formula & symmetry & case & method & remark & atomic volume [Å³/atom] & experiment \\
\hline
Pt₅Cu₄ intermetallic & I4/mmm & - & EAM (force field) & - & 13 & - \\
SrRuZnH₆ (strontium ruthenium zinc hydride) & R3m & - & DFT (PBEsol) & - & 10 & - \\
Cu₂AuSn₂ intermetallic & P3m1 & - & SOGGA & - & 18 & - \\
Ta2Nb2As5P3 & P1 & - & HSE06 hybrid DFT & - & 17 & - \\
BaPt₄Zn intermetallic & F4̄3m & - & DFT-LDA & - & 18 & - \\
NbW3CN3 & Pmm2 & - & r²SCAN+SOC & - & 10 & - \\
BaSrCa2Sn2 & Pmn21 & - & r2SCAN meta-GGA & - & 37 & - \\
Cs₄Zn₂SnSi (cesium zinc tin silicide) & Amm2 & - & DFT (PBEsol) & - & 39 & - \\
Sr₂LaFe₂RuO₉ & P3̄m1 & - & SOGGA & - & 11 & - \\
tetragonal AgInS₂ & - & - & CHGNet 0.3.0 (machine-learned potential) & - & 25 & volume 24.16 Å³/atom (diffraction) \\
SrPb2O2I2 & C2/m & - & optB88-vdW & - & 30 & - \\
La₂YRh₃C₆ (lanthanum yttrium rhodium carbide) & C2 & - & HSE06 hybrid DFT & - & 14 & - \\
ZrS₂Br₂ & C2/m & +2% biaxial strain parallel to (001) & rVV10 & - & 27 & - \\
Ta₈MnMo intermetallic & P1̄ & - & r2SCAN meta-GGA & - & 17 & - \\
Zn₂Pb₂SeS₃ & Pm & - & DFT-LDA & - & 23 & - \\
CdLaYAl intermetallic & F4̄3m & - & PET-MAD-S 1.6 (machine-learned potential) & - & 27 & - \\
TiGaAl intermetallic & P4/nmm & - & MACE-MPA-0 (machine-learned potential) & - & 16 & - \\
TiTa₂Mn₃ intermetallic & P4/mmm & - & PET-OMat-S (machine-learned potential) & - & 14 & - \\
Be2Zn3Se4Te & Imm2 & - & r2SCAN meta-GGA & - & 22 & - \\
Ti₃VCN₃ & P4mm & - & optB88-vdW & - & 10 & - \\
KTlPbI₄ (potassium thallium lead iodide) & Cm & - & PBE0 & - & 45 & - \\
naquite (FeSi) & - & +3% biaxial strain parallel to (001) & r2SCAN meta-GGA & - & 11 & - \\
MgPb₂SnSe₃S & Pm & - & DFT (PBEsol) & - & 25 & - \\
NaAgAl₂S₄ (sodium silver aluminum sulfide) & I4̄ & - & DFT (PBEsol) & doubtful: two programs disagree under PBEsol & 22 & - \\
TlIn₄Br₃I₂ & C2/m & - & DFT-LDA & - & 35 & - \\
ZrIrCu & Cmcm & at 5 GPa & r2SCAN meta-GGA & - & 16 & - \\
BaEu₄La intermetallic & P4/mmm & - & SevenNet-l3i5 (machine-learned potential) & - & 45 & - \\
KPt₂P₂ (potassium platinum phosphide) & I4/mmm & - & r2SCAN meta-GGA & - & 22 & - \\
ScAu2Sb & P4/mmm & - & DFT (PBEsol) & - & 19 & - \\
Ti₂ZrAl₅ intermetallic & I4/mmm & - & EAM (force field) & - & 18 & - \\
BaWSe4 & I41/amd & -2% biaxial strain in the (001) plane & DFT (PBEsol) & - & 34 & - \\
HfZrPt₂Ga₄ intermetallic & Amm2 & at 4 GPa & r2SCAN meta-GGA & - & 16 & - \\